With PBE+D3(BJ), we obtain for a sheet of W3S5Te (Cm, no. 8) (layer number N = 1) a hole mass (harmonic mean over directions) of 0.487 m_e.
With DFT (PBE), we obtain for the (100) facet of PtCuAl4 (I422, no. 97) (12.3 Å thick film) a work function of 4.27 eV.
Calculations on a Cl substitutional on S (Cl(S)) (site 3 of 4) in ordered W0.5Mo0.5S2 (R3m, no. 160) (1-in-16 replacement) with PBE+D3(BJ) yield a theoretical widest gap near the Fermi level of 0.515 eV and a theoretical gap between filled and empty levels of 0.000 eV. Experimentally, W0.5Mo0.5S2 (R3m) has a band gap of 2.2 eV (nanostructure, 1 layer, 295 K, scanning tunnelling spectroscopy).
Calculations on La3Ga (Pm-3m, no. 221) with PW91 (remark: doubtful: it includes the strain energy of another functional's geometry) yield an energy of formation of -0.27 eV/atom.
Calculations on neutral Fe on the Ir site (Fe(Ir)) in FeCuIr4Se8 (F-43m, no. 216) (supercell of 28 atoms) with DFT (r2SCAN) (remark: not the ground state) yield a density of states within about 0.4 eV of the Fermi level of 0.419 states/eV per atom, a spin polarisation near the Fermi level of -7.31 %, a net spin moment of the cell of 10.83 μB and a largest spin moment on one atom of 3.352 μB.
Calculations on Ba3SrTaNbO9 (P3m1, no. 156) with DFT-LDA yield a hole mass (harmonic mean over directions) of 1.738 m_e.
With DFT (r2SCAN), we obtain for TaNiSi2 (Pmn21, no. 31) a theoretical band gap of 0.00 eV.
With optB88-vdW, we obtain for the (110) surface of Ni3Sn4 (C2/m) (7.7 Å film) a density of states within about 0.2 eV of the Fermi level of 0.674 states/eV per atom.
Calculations on NiCu2Al (R-3m, no. 166) with EAM (force field) yield a lowest optical phonon at the zone centre (negative if imaginary) of 67.76 cm⁻¹.
Calculations on BaFe2P2 (I4/mmm, no. 139) with DFT (PBEsol) yield an energy of formation of -0.90 eV/atom.
With DFT (PBEsol), we obtain for a neutral O vacancy (site 4 of 6) in GaAlO3 (P1) (30-atom cell) a mean outward shift of the defect site's first shell of neighbours of -0.043 Å and a largest shift of a host atom of 0.129 Å.
With DFT (r2SCAN), we obtain for the (10-11) facet of RhCo (R-3m, no. 166) (9.0 Å thick film) a net moment of 1.34 μB/atom.
Calculations on the (110) facet of zinc-blende Si0.5Ge0.5 (F-43m, no. 216) (5.9 Å thick hydrogen-passivated film) with DFT (r2SCAN) yield an electron affinity of 3.06 eV.
Calculations on ZnSnO2 (Pm, no. 6) with DFT (PBE) yield a lattice constant a of 3.596 Å, a lattice constant b of 3.439 Å, a lattice constant c of 5.245 Å and a β of the conventional cell of 104.5 °.
With DFT-LDA, we obtain for a sheet of 1T-HfS2 (P-3m1, no. 164) (2L) an electron affinity of 5.53 eV.
Calculations on a neutral vacant O site (Va(O)) (next to 2 Ge, 2 O and 1 Ti) in Ge2ZrTiO8 (C222, no. 21) (supercell of 36 atoms) with hybrid DFT (HSE06) yield a theoretical widest gap near the Fermi level of 2.713 eV and a theoretical gap between filled and empty levels of 2.713 eV.